1. Rb2TeCl6 (space group I4/m), In substituting for Te, 1 in 4: HSE06 hybrid DFT (remark: doubtful: the k-mesh, or the interpolation on it, may be too coarse) calculated widest gap near the Fermi level 2.975 eV; vs measured: undoped Rb2TeCl6 (Fm-3m): optical gap 2.38 eV (300 K, diffuse reflectance)
2. hexagonal delafossite CuScO₂: HSE06 hybrid DFT calculated widest gap near the Fermi level 3.663 eV, calculated gap between filled and empty levels 3.663 eV; vs measured: CuScO2 (phase not stated): optical gap 3.3 eV
3. ordered W₀.₅Mo₀.₅SSe (space group Pmn2₁), chromium replacing tungsten (Cr_W), site fraction 1/4: DFT (PBEsol) calculated widest gap near the Fermi level 0.727 eV, calculated gap between filled and empty levels 0.727 eV; vs measured: W0.5Mo0.5SSe (alloy, P63/mmc): optical gap 1.74 eV (nanostructure, UV-Vis absorbance)
4. Ag₂H₂OFI (space group P2₁): vdW-DF calculated widest gap near the Fermi level 1.346 eV, calculated gap between filled and empty levels 1.346 eV